Simulation summary

When the TiN (335) surface (Fm3̄m, cubic) (unreconstructed, vicinal to N-ended (111), second lowest-energy edge termination in PBEsol at midway chemical potentials, whose least coordinated atom is Ti with 3 neighbours, with 1.3 fewer N atoms per period than the crystal and its terraces would have) is calculated with r2SCAN+rVV10 on rescaled PBEsol geometries (remark: not checked against measurements; run without spin, though a magnetic state lies lower), the work function is 4.5 eV. In experiments on TiN (Fm-3m), the work function is 4.7 eV.
We ran r2SCAN+rVV10//rev-vdW-DF2 on the ZrAl₃ (101) surface (I4/mmm, tetragonal) (outer planes as cut: Al/Al/Al/Zr at depths of 0.0/0.5/1.0/1.5 Å, axes: 4.0 × 4.0 × 17.3 Å) (remark: not checked against measurements) and found that its work function is 4.7 eV. Experiment gives ZrAl3 (phase not stated) a work function of 3.31 eV (1400 K, approximate).
We ran r2SCAN+rVV10 on rescaled PBEsol geometries on the (331) surface of NiSi2 (fluorite structure, unreconstructed, terrace ending in a whole Si-Ni-Si layer, vicinal to (111), third lowest-energy edge termination in PBEsol at midway chemical potentials, whose least coordinated atom is Si with 4 neighbours, with 1 more Si atom per period than the crystal and its terraces would have) (remark: not checked against measurements) and found that its work function is 5.1 eV.
We ran rev-vdW-DF2 on the Ni₂Si (102) surface (Pnma, orthorhombic) (outer planes as cut: Ni/Si/Si/Si at depths of 0.0/0.2/0.3/0.4 Å, axes: 5.0 × 3.7 × 7.0 Å) (remark: not checked against measurements) and found that its work function is 4.9 eV. Experimentally, Ni2Si (Pnma) has a work function of 4.9 eV.
When the IrSi (102) surface (Pnma, orthorhombic) (outer planes as cut: Si/Ir/Si/Ir at depths of 0.0/0.1/0.4/1.0 Å, axes: 5.6 × 3.3 × 6.3 Å) is calculated with optB88-vdW//rev-vdW-DF2 (remark: not checked against measurements), the work function is 5.2 eV. Experimentally, IrSi (Pnma) has a work function of 5.08 eV (photoemission in UHV).
We ran rev-vdW-DF2 on the (10-11) surface of WAl5 (P6322) (outer planes as cut: Al/W/Al/W at depths of 0.0/0.3/0.6/0.9 Å) (remark: not checked against measurements) and found that its work function is 4.5 eV.
We ran RPBE on the (110) facet of W and found that its work function is 4.7 eV.
When the Mo (901) surface (Im3̄m, cubic) (unreconstructed, vicinal to (100)) is calculated with RPBE on rescaled PBEsol geometries (remark: not checked against measurements), the work function is 3.7 eV. Experimentally, Mo (bcc, Im-3m) has a work function of 4.3 eV (approximate).
We ran r2SCAN+rVV10//rev-vdW-DF2 on the (100) surface of Mo5Si3 (I4/mcm) (outer planes as cut: Si2/Mo2/Mo2/Si2 at depths of 0.0/0.6/1.0/1.6 Å, axes: 9.7 × 9.7 × 4.9 Å) (remark: not checked against measurements) and found that its work function is 4.6 eV.
We ran RPBE//rev-vdW-DF2 on the CuAl (100) surface (C2/m, monoclinic) (outer planes as cut: Al/Cu/Cu/Al at depths of 0.0/0.9/1.0/1.9 Å, axes: 12.1 × 4.1 × 6.9 Å) (remark: not checked against measurements) and found that its work function is 4.0 eV.
We ran optB88-vdW//rev-vdW-DF2 on the (112) surface of Pt2Si (I4/mmm) (axes: 4.0 × 4.0 × 6.0 Å) (remark: not checked against measurements) and found that its work function is 5.5 eV. Measurements on Pt2Si (I4/mmm) find a work function of 5.6 eV (approximate mid-value of reported values).
When the (112) surface of CoSi2 (fluorite structure, unreconstructed, terrace ending in a whole Si-Co-Si layer, vicinal to (111), third lowest-energy edge termination in PBEsol at midway chemical potentials, whose least coordinated atom is Co with 4 neighbours, with 1 fewer Si atom per period than the crystal and its terraces would have) is calculated with LDA on rescaled PBEsol geometries (remark: not checked against measurements), the work function is 4.7 eV.
When the Pb (111) surface (Fm3̄m, cubic) (unreconstructed) is calculated with DFT (PBEsol) (remark: not checked against measurements), the work function is 3.8 eV. In experiments on it, the work function is 4.05 eV (single crystal, (111) face, angle-resolved photoemission).
When the ZrSi₂ (021) surface (Cmcm, orthorhombic) (outer planes as cut: Zr/Zr/Si/Si at depths of 0.0/0.3/0.9/1.3 Å, axes: 3.7 × 14.8 × 3.7 Å) is calculated with rev-vdW-DF2 (remark: not checked against measurements), the work function is 3.3 eV. Experimentally, ZrSi2 (Cmcm) has a work function of 3.9 eV (approximate mid-value of reported values).
We ran LDA on rescaled PBEsol geometries on the (132) surface of Ir (Fm-3m) (unreconstructed, vicinal to (111)) (remark: not checked against measurements) and found that its work function is 5.4 eV. In experiments on Ir (fcc, Fm-3m), the work function is 5.27 eV (298 K).
We ran DFT (PBEsol) on the Al (701) surface (Fm3̄m, cubic) (unreconstructed, vicinal to (100)) (remark: not checked against measurements) and found that its work function is 4.3 eV. In experiments on Al (Fm-3m), the work function is 4.3 eV (approximate).
We ran r2SCAN on r2SCAN+rVV10 geometries on the bare Cu(100) slab and found that its work function is 4.6 eV.
When the (11-20) surface of TaSi2 (P6422) (outer planes as cut: Si2/Ta2Si2/TaSi2/Si2 at depths of 0.0/0.1/1.3/2.4 Å) is calculated with r2SCAN+rVV10//rev-vdW-DF2 (remark: not checked against measurements), the work function is 4.3 eV. In the lab, TaSi2 (P6222) shows a work function of 4.71 eV (298 K).
We ran RPBE//rev-vdW-DF2 on the (10-13) surface of VSi2 (P6222) (outer planes as cut: Si2/V/Si2/Si at depths of 0.0/0.3/0.6/0.9 Å) (remark: not checked against measurements) and found that its work function is 4.3 eV. As measured, VSi2 (P6222) has a work function of 3.2 eV (298 K).
When the CoSi (110) surface (P2₁3, cubic) (outer planes as cut: Co/Co/CoSi/Si at depths of 0.0/0.2/0.9/1.5 Å) is calculated with r2SCAN+rVV10//rev-vdW-DF2 (remark: not checked against measurements), the work function is 4.4 eV. Measurements on CoSi (P213) find a work function of 4.87 eV (polycrystal).
When a pseudomorphic ruthenium monolayer on rhodium (111) is calculated with r2SCAN+rVV10 (remark: the slab's magnetism may be an artefact; the added element's arrangement is assumed), the work function is 5.3 eV.
We ran rev-vdW-DF2 on the HfSi (101) surface (Pnma, orthorhombic) (outer planes as cut: Si/Hf/Hf/Hf at depths of 0.0/0.1/1.1/1.5 Å, axes: 6.9 × 3.8 × 5.2 Å) (remark: not checked against measurements) and found that its work function is 4.4 eV.
We ran r2SCAN+rVV10 on rescaled PBEsol geometries on the (9 9 2̄) surface plane of Ta (Im3̄m, cubic) (unreconstructed, vicinal to (110)) (remark: not checked against measurements) and found that its work function is 4.6 eV.
We ran rev-vdW-DF2 on the IrAl (100) surface (Pm3̄m, cubic) (outer planes as cut: Ir/Al/Ir/Al at depths of 0.0/1.5/3.0/4.5 Å) (remark: not checked against measurements) and found that its work function is 5.2 eV.